formula  symmetry  system  observed  functional  result
thulium oxide  R-3c  -  Tm2O3 (Ia-3): volume = 14.43 Å³/atom (diffraction)  DFT-r2SCAN  volume 13.7 Å³/atom
LiMg2In3  P4/mmm  spin-orbit: if heavy  -  phonons alone in r2SCAN, at 300 K  phonon-limited resistivity at 300 K in r2SCAN, with any correction for spin-orbit coupling 7.35 μΩ cm; mean free path of electrons at 300 K in r2SCAN, with any correction for spin-orbit coupling 14.0 nm
SnGa4O8  C2/m  -  -  r2SCAN's bands fitted to HSE06's (with spin-orbit coupling)  band gap of the bands used, in HSE06 with spin-orbit coupling 4.04 eV
La2K3O4(01-14) slab  P-3m1  -  -  DFT-r2SCAN  work function 1.86 eV
Bi2PtNiTiCa(101) slab  I212121  spin polarization neglected  -  DFT-r2SCAN  surface energy 1.08 J/m2
Au7Pd5  Imm2  -  -  DFT-r2SCAN  shear modulus 42 GPa; Young's modulus 117 GPa
LaSiP3  Pna21  temperature: 300  -  DFT-r2SCAN  lattice thermal conductivity in its best direction at 300 K by the Boltzmann equation in r2SCAN 8.37 W/(m K); mean lattice thermal conductivity with one isotope of each element at 300 K by the Boltzmann equation in r2SCAN 5.59 W/(m K); share of the heat-carrying phonons' scattering that is by four-phonon collisions at 300 K by the Boltzmann equation in r2SCAN 4.2 %; free path beyond which half of the heat is carried at 300 K by the Boltzmann equation in r2SCAN 55.9 nm; lattice thermal conductivity along a at 300 K by the Boltzmann equation in r2SCAN 5.25 W/(m K); lattice thermal conductivity along b at 300 K by the Boltzmann equation in r2SCAN 2.85 W/(m K)
BeNbSi  Immm  -  -  DFT-r2SCAN  computed band gap 0.00 eV